DFT results

DFT (PBEsol) predicts that Rb2Ti3O7 (space group R-3m) has a crystallographic density D_x of 3.52 g/cm³.
As measured, Nb2Se3 (P21/m) has a volume of 20.02 Å³/atom (diffraction). r2SCAN meta-GGA gives the niobium selenide Nb2Se3 (space group P2_1/m, monoclinic) an atomic volume of 20.6 Å3/atom.
r2SCAN meta-GGA predicts that LaB2C4 (space group Pm) has a crystallographic density D_x of 4.33 g/cm³, a crystal binding energy relative to isolated atoms of 6.98 eV/atom and an electronic density of states at the Fermi level N(E_F) of 0.123 per eV per atom.
r2SCAN meta-GGA gives BaUO2Br6 (space group P-1) a crystallographic density D_x of 4.44 g/cm³, an E_hull (compound itself excluded from the hull) of 9 meV atom⁻¹ and a crystal binding energy relative to isolated atoms of 4.06 eV/atom.
In experiments on Sr2SnO4 (Cmce), the optical gap is 4.6 eV (roughly, at an unstated temperature, by optical absorption). HSE06 hybrid DFT predicts that Ruddlesden-Popper Sr2SnO4 (space group I4/mmm) has a calculated direct band gap of 4.96 eV, a crystallographic density D_x of 5.75 g/cm³ and an E_hull (compound itself excluded from the hull) of 9 meV atom⁻¹.
r2SCAN meta-GGA gives ScRh2Al (space group Fm-3m) a lowest principal value of ρ_e-ph at 300 K from the r2SCAN functional of 7.22 micro-ohm cm, a ratio of the largest to the smallest principal resistivity calculated with r2SCAN of 1, a phonon-limited resistivity at 77 K from the Ziman formula (r2SCAN) of 0.83 micro-ohm cm, a temperature coefficient of resistivity (TCR) due to electron-phonon scattering at 300 K, calculated with r2SCAN of 0.39 % per K, an electron mean free time in the Drude model at 300 K of 87.4 fs and an unscreened plasma frequency ω_p from the r²SCAN functional of 2.79 eV.
r2SCAN+rVV10 with independent particles and HSE06's gap gives CsBr2Cl (space group Pmc2_1, orthorhombic) a high-frequency dielectric constant ε_∞ in the independent-particle approximation of 4.17, a ν_d of 7.1, a polarization anisotropy of the absorption onset of 3.76 eV and an optical absorption coefficient α at 589 nm of 0.00 per μm.
DFT (PBEsol) predicts that the scandium iridium palladium hydride ScIrPd2H2 (space group I4/mmm, tetragonal) has a net magnetic moment μ of 0.00 μB per atom.
r2SCAN meta-GGA gives delafossite AgRhO2 (space group R-3m, rhombohedral) an optical permittivity ε_opt of 10.30.
r2SCAN meta-GGA gives Cs2S2O7 (space group Cm, monoclinic) a net magnetic moment μ of 0.00 μB per atom.
r2SCAN+rVV10 gives intermetallic MgRhAl (space group P4/nmm, tetragonal) an atomic volume of 15.5 Å3/atom.
r2SCAN meta-GGA predicts that Pb3TiO6 (space group P4bm) has a net magnetic moment μ of 0.00 μB per atom.
r2SCAN meta-GGA predicts that the sodium silver scandium sulfide NaAgSc2S4 (space group C2/m, monoclinic) has an E_hull (compound itself excluded from the hull) of 14 meV atom⁻¹.
r2SCAN+rVV10 gives the lutetium selenide LuSe3 (space group P4/nmm, tetragonal) a calculated band gap of 0.00 eV.
r2SCAN meta-GGA predicts that La3O4Br (space group P4/mmm, tetragonal) has a net magnetic moment μ of 0.00 μB per atom.
r2SCAN+rVV10, averaged at 300 K gives Zn2SeCl2 (space group P-4m2, tetragonal) an average hole effective mass of 0.71 m_e.
r2SCAN meta-GGA gives the lead phosphide PbP (space group P-6m2, hexagonal) a calculated direct band gap of 0.57 eV.
r2SCAN meta-GGA predicts that the yttrium bismuth iodide YBiI6 (space group R3, rhombohedral) has an atomic volume of 46.1 Å3/atom.
PBEsol, quasi-harmonic to first order gives Gd3B2N3 (space group Cmmm, orthorhombic) a linear thermal expansivity α averaged from 300 K to 1000 K using the PBEsol functional of 9.4 ppm/K, a direction-averaged linear CTE at 300 K from PBEsol of 8.1 ppm/K, a thermodynamic Gruneisen parameter γ_th from PBEsol at T = 300 K of 1.59 and a PBEsol temperature derivative of pressure at constant volume at 300 K of 3.98 MPa/K.
phonons alone in r2SCAN, at 300 K predicts that the platinum cadmium phosphide Pt5CdP (space group P4/mmm, tetragonal) has a r2SCAN electron mean free path at 300 K of 12.8 nm.
r2SCAN meta-GGA gives intermetallic ZrCu4Sn (space group F-43m, cubic) a crystallographic density D_x of 8.70 g/cm³, an E_hull (compound itself excluded from the hull) of 155 meV atom⁻¹, a crystal binding energy relative to isolated atoms of 4.15 eV/atom and an electronic density of states at the Fermi level N(E_F) of 1.00 per eV per atom.
r2SCAN meta-GGA predicts that the silver copper sulfide AgCuS (space group Cmcm, orthorhombic) (remark: without LO-TO splitting) has a highest Γ-point phonon frequency of 303 cm⁻¹.
r2SCAN, of the electrons alone, at long wavelengths predicts that PbP2O7 (space group P2_12_12_1, orthorhombic) has an index of refraction of 1.805 and a double refraction of 0.037.
r2SCAN+rVV10 gives Cs2HfCl6 (space group Fm-3m) an electron DOS mass of 8.81 m_e, a lightest principal electron mass of 2.26 m_e, an effective electron mass m_n* in the direction of largest mass of 2.26 m_e, an energy separation to the next conduction band at the CBM of 0.50 eV, a DOS effective mass m_d* for holes of 8.84 m_e and a minimum eigenvalue of the hole effective-mass tensor of 2.45 m_e.
HSE06 hybrid DFT gives rock-salt GaN a net magnetic moment μ of 0.00 μB per atom.
r2SCAN meta-GGA gives Li2LaTe2 (space group P-3m1) a net magnetic moment μ of 0.00 μB per atom.
r2SCAN meta-GGA gives Ruddlesden–Popper NaNdTiO4 (space group P4/nmm, tetragonal) a crystallographic density D_x of 5.14 g/cm³ and an E_hull (compound itself excluded from the hull) of -2 meV atom⁻¹.
r2SCAN meta-GGA gives GeP2 (space group Pa-3) an atomic volume of 17.7 Å3/atom.
r2SCAN meta-GGA gives PrPd6Si4 (space group P-6m2) (remark: 4f moments left out) a net magnetic moment μ of 0.00 μB per atom.
DFT-LDA gives α-MoB an absorption length at 30.4 nm (TDDFT) of 8.9 nm, an absorption length at 58.4 nm (TDDFT) of 6.1 nm, a TDDFT reflectance at 30.4 nm of 2.16 % and a TDDFT reflectance at 58.4 nm of 35.4 %.
As measured, Zr5Al3 (phase not stated) has a density of 5.392 g/cm³ (X-ray density). r2SCAN+rVV10 predicts that Zr5Al3 (space group P63/mcm) has a crystallographic density D_x of 5.38 g/cm³, an E_hull (compound itself excluded from the hull) of 66 meV atom⁻¹, a crystal binding energy relative to isolated atoms of 5.52 eV/atom and an electronic density of states at the Fermi level N(E_F) of 1.10 per eV per atom.
r2SCAN meta-GGA predicts that Hf2TlC MAX phase has a lowest principal value of ρ_e-ph at 300 K from the r2SCAN functional of 8.75 micro-ohm cm, a ratio of the largest to the smallest principal resistivity calculated with r2SCAN of 6.28, a phonon-limited resistivity at 77 K from the Ziman formula (r2SCAN) of 1.97 micro-ohm cm, a temperature coefficient of resistivity (TCR) due to electron-phonon scattering at 300 K, calculated with r2SCAN of 0.38 % per K, an electron mean free time in the Drude model at 300 K of 23.0 fs and an unscreened plasma frequency ω_p from the r²SCAN functional of 4.18 eV.